Computed values

CoMn2O6 (#12) by r2SCAN+U => ΔEf -1.50 eV per atom
Li4Fe5MoO10 (#2) by r2SCAN+U => average volume per atom 9.4 Å^3/atom
Na3MnThCl9 (#12) by r2SCAN+U+rVV10 (remark: the magnetic order is undecided) => net magnetic moment μ 0.36 μ_B/atom
Li2NiN (#191), no spin by r2SCAN meta-GGA => ΔEf -0.38 eV per atom
ZnTe (P6422) by r2SCAN meta-GGA => average volume per atom 25.9 Å^3/atom; vs experiment: ZnTe (F-43m): volume = 28.22 Å³/atom (diffraction)
Na2Pb2O5 (P21/m) by r2SCAN meta-GGA => net magnetic moment μ 0.00 μ_B/atom
Bi3AlO6 (R3) by HSE06 hybrid DFT => theoretical band gap 3.17 eV
KMo3S3 (P63/m) by r2SCAN meta-GGA => net magnetic moment μ 0.00 μ_B/atom